[r2SCAN meta-GGA] HgZn3SeS3 (space group Pmm2, no. 25): cell volume per atom = 21.8 Å³ per atom
[rVV10] HfZrTiTe6 (space group P3m1, no. 156): cell volume per atom = 30.2 Å³ per atom
[MACE-MPA-0 (machine-learned potential)] Pb4SSeTe2 (space group R3m, no. 160): cell volume per atom = 32.0 Å³ per atom
[DFT (PBEsol)] K2TeBr3Cl3 (space group Cm, no. 8): cell volume per atom = 31.2 Å³ per atom
[r2SCAN+SOC] A15 Ti3Sb: cell volume per atom = 17.6 Å³ per atom [expt.: volume 17.76 Å³/atom (diffraction)]
[optB88-vdW] TiMo5 (space group Cmmm, no. 65): cell volume per atom = 15.9 Å³ per atom
[HSE06 hybrid DFT] Zr2TaSiC4 (space group P3m1, no. 156), -1.5% biaxial strain in the (11-20) plane: cell volume per atom = 14.0 Å³ per atom
[HSE06 hybrid DFT] Ag2ZnSnS4 (space group I-4, no. 82): cell volume per atom = 23.2 Å³ per atom
[PET-MAD-S 1.6 (machine-learned potential)] Li2ZnSiSe4 (space group I-4): cell volume per atom = 22.7 Å³ per atom
[DFT-LDA] Cd5S2Te3 (space group I-4m2, no. 119): cell volume per atom = 29.2 Å³ per atom
[r2SCAN meta-GGA] CeFeGe3 (space group I4mm, no. 107), at 5 GPa: cell volume per atom = 17.2 Å³ per atom
[MACE-MPA-0 (machine-learned potential)] SrCaZrPbO6 (space group R3, no. 146), -0.8% uniaxial strain along [1-100]: cell volume per atom = 14.6 Å³ per atom
[HSE06 hybrid DFT] SrNi2As2 (space group I4/mmm, no. 139), +1.5% biaxial strain in the (100) plane: cell volume per atom = 17.9 Å³ per atom
[r2SCAN meta-GGA] YRu2Ga2B (space group P4/mmm, no. 123): cell volume per atom = 15.6 Å³ per atom
[HISS] NbMoV4 (space group I-4m2, no. 119): cell volume per atom = 14.2 Å³ per atom
[r2SCAN meta-GGA] Cs2AsBr5 (space group I4mm, no. 107): cell volume per atom = 40.3 Å³ per atom